Calculated properties

Crystal & Symmetry & Case & Functional & Remark & Result & measured \\
\hline
FeBiO$_{3}$ & Pm$\bar{3}$m & - & PBE & - & density 9.047 g/cm^3; average nearest-neighbor distance 2.089 angstrom; a-axis length 3.858 angstrom; minimum nearest-neighbour distance for Bi 2.728 angstrom & FeBiO3 (R3c): density = 8.4 g/cm³ \\
Zn$_{2}$MgSe$_{3}$ & P3m1 & - & MACE-MPA-0+D3(BJ) (machine-learned potential) & - & heat of formation -0.9 eV/atom & - \\
LuNaS$_{2}$ & R$\bar{3}$m & +1.2% shear strain between [1-100] and [11-20] & PBEsol+D3 & doubtful & effective mass of electrons 0.45 m_0 & - \\
NiCoRu$_{2}$Si$_{8}$ & P2/m & at 6 GPa & PBE & - & calculated bandgap energy 0.0 eV & - \\
MoLu$_{2}$N$_{2}$O$_{2}$ & P$\bar{6}$m2 & at 2.5 GPa & PBE & - & mean density of states in a window of roughly ±0.2 eV centred on E$_{F}$ 0.222 states/eV per atom; maximum spin magnetic moment on a single atom 0.496 μB & - \\
GeSi5 & P3m1 & +2% uniaxial strain along [0001] & LDA & - & hole eff. mass (directional harmonic avg.) 0.185 m_0 & - \\
Ta$_{5}$ZrC$_{6}$ & P$\bar{3}$m1 & -3% biaxial strain in the (0001) plane, other dimensions held & PBEsol & - & mean density of states in a window of roughly ±0.4 eV centred on E$_{F}$ 0.285 states/eV per atom & - \\
Pt$_{6}$Co$_{5}$Fe & Cmmm & - & MACE-MPA-0 (machine-learned potential) & - & G$_{Hill}$ 106.5 GPa; aggregate Young's modulus Y (VRH) 276.9 GPa; Poisson's ratio (Voigt–Reuss–Hill average) 0.300; longitudinal sound velocity v$_{l}$ (polycrystalline) 4.910 km s⁻¹; polycrystalline shear wave velocity 2.626 km s⁻¹; θ$_{D}$^el 365.6 K & - \\
ordered Ge$_{0.75}$Si$_{0.25}$O$_{2}$ & Pmmm & - & PW91 & doubtful: it includes the strain energy of another functional's geometry & configurational energy (Immm ordering taken as zero) 11.19 meV/atom & - \\
Sb$_{2}$Te$_{3}$ & R$\bar{3}$m & +4.5% uniaxial strain along [11-20] & PBE+D3(BJ) & - & unit-cell parameter c 29.30 angstrom; density 6.524 g/cm^3; average nearest-neighbor distance 3.032 angstrom; shortest Te–neighbor distance in the first coordination shell 3.001 angstrom; longest Te–X distance (X = first-shell neighbor) 3.173 angstrom; mean transverse normal strain -1.496 % & unstrained Sb2Te3 (tetradymite type, R-3m): c = 30.35 Å; unstrained Sb2Te3 (trigonal, R-3m): density = 6.505 g/cm³ \\
CrMoTe$_{6}$ & Fm$\bar{3}$m & - & RPBE & doubtful: it includes the strain energy of another functional's geometry & heat of formation 0.4 eV/atom & - \\
TiTa & P3m1 & at 6 GPa & PBEsol & - & mean density of states in a window of roughly ±0.2 eV centred on E$_{F}$ 1.393 states/eV per atom & - \\
SnZr$_{3}$S$_{8}$ & - & atomically thin sheet & GFN1-xTB (tight binding) & - & mean 2D Young's modulus 49.66 N/m & - \\
WS$_{2}$ & P2$_{1}$/c & -3% uniaxial strain along [001], other dimensions held & AM05 & - & mean density of states in a window of roughly ±0.4 eV centred on E$_{F}$ 0.228 states/eV per atom; elastic strain energy 10.08 meV/atom; uniaxial stress (+ tensile, − compressive) -7.112 GPa & - \\
SnNbS$_{4}$ & - & atomically thin sheet, +1.5% uniaxial strain in its plane, at right angles to a shortest lattice vector & PET-OMat-S (machine-learned potential) & - & elastic strain energy 1.792 meV/atom; 2D uniaxial stress σ (positive in tension) 0.969 N/m & - \\
Mo$_{2}$V$_{2}$Ge$_{3}$Si$_{5}$ & Amm2 & - & PBEsol & - & heat of formation -0.4 eV/atom & - \\
Bi3SbTe6 & - & sheet & r2SCAN & - & conduction band minimum below the vacuum level 4.4 eV & - \\
ordered Ga$_{0.5}$Al$_{0.5}$N & P3m1 & +2.4% biaxial strain in the (0001) plane & PBE+D4 & - & calculated direct band gap 2.159 eV & - \\
Li2PbGeS4 & I-4 & - & PBE+D3(BJ) & - & effective mass of electrons 0.93 m_0 & - \\
ordered ZrS$_{1.5}$Se$_{0.5}$ & - & atomically thin sheet & PBEsol & - & calculated bandgap energy 0.7 eV & - \\
AsIn$_{3}$O$_{6}$ & R3 & - & SevenNet-0 (machine-learned potential) & - & V/N 13 Å^3/atom & - \\
GaAl3N4 & Cm & Cm order with 46% unlike pairs & SevenNet-0 (machine-learned potential) & - & configurational energy (Pm ordering taken as zero) -0.207 meV/atom & - \\
ReTiS$_{4}$ & P$\bar{6}$m2 & - & r²SCAN+D3(BJ) & - & heat of formation -0.9 eV/atom & - \\
Cu$_{2}$NCl & C2 & - & PBEsol & - & V/N 16 Å^3/atom & - \\
Ba2Sb & I4/mmm & +3.6% shear strain between [110] and [001] & WC & - & mean density of states in a window of roughly ±0.2 eV centred on E$_{F}$ 0.608 states/eV per atom & - \\
ScInO$_{3}$ & R3c & on the lattice of GaScO3 & PBEsol & - & calculated bandgap energy 3.5 eV & - \\
ordered WS$_{1.5}$Te$_{0.5}$ & P3m1 & -0.5% uniaxial strain along [1-100] & rev-vdW-DF2 & - & V/N 20 Å^3/atom & - \\
SnCuO$_{2}$ & - & atomically thin sheet, +1% uniaxial strain along a shortest lattice vector & r2SCAN & doubtful & work function 5.3 eV & - \\
ordered In$_{0.25}$Ga$_{0.75}$S & P3m1 & - & PBE+D3(BJ) & - & density 4.136 g/cm^3; average nearest-neighbor distance 2.401 angstrom; a-axis length 3.668 angstrom; unit-cell parameter c 31.16 angstrom; avg. NN distance at the S site (3 neighbors) 2.401 angstrom & - \\
AlScO$_{3}$ & R3c & +1.6% biaxial strain in the (0001) plane, other dimensions held & LDA & - & average nearest-neighbor distance 1.920 angstrom; shortest O–neighbor distance in the first coordination shell 1.884 angstrom; longest O–X distance (X = first-shell neighbor) 2.183 angstrom & - \\
8H-ZnS & - & - & Stillinger-Weber (force field) & - & V/N 20 Å^3/atom & volume = 19.71 Å³/atom (8-layer polytype, diffraction) \\
CoGa3 & P42/mnm & -1.5% uniaxial strain along [001] & PBEsol & - & mean transverse normal strain 0.404 % & - \\